ZrS2O8 in C2/m, no. 12, same cell size and shape as PtS2O8
functional: DD-PBE0
onset of strong absorption (10 per μm): 7.389 eV
reflectance at 589 nm: 6.045 %
refractive index at 589 nm: 1.652
extinction coefficient at 589 nm: 0.000
refractive index at 193 nm: 1.842
extinction coefficient at 193 nm: 0.000

Ta3WAs4 in Pm
functional: DFT (LDA)
remark: doubtful: it includes the strain energy of another functional's geometry
energy relative to the Cc order: -0.778 meV/atom

Mo2Zr2S5Te3 in P3m1, on the lattice of Mo2W2S5Te3
functional: r2SCAN+rVV10
magnetic moment: 0.07 μB per atom

La4PtSeS2 in Cmmm
functional: DFT-PBEsol
density of states within about 0.4 eV of the Fermi level: 0.656 states/eV per atom
energy relative to the P2/m order: -0.887 meV/atom

MgZr2Mo in P4/mmm, no. 123
functional: TM
volume: 20.2 Å³ per atom

SnTaS2Te2 in P3m1, no. 156
functional: MACE-MPA-0 (machine-learned potential)
remark: doubtful: it includes the strain energy of another functional's geometry
formation energy: -0.39 eV per atom

Si2S3Se in P1, no. 1, ordered Cm structure
functional: HSE06+D3
calculated band gap: 3.71 eV

cubic pyrochlore Ca2Ta2O7, +2% (001) biaxial strain
functional: DFT-HSE06
volume: 13.3 Å³ per atom
measured: unstrained Ca2Ta2O7 (Fd-3m): volume 12.67 Å³/atom (diffraction)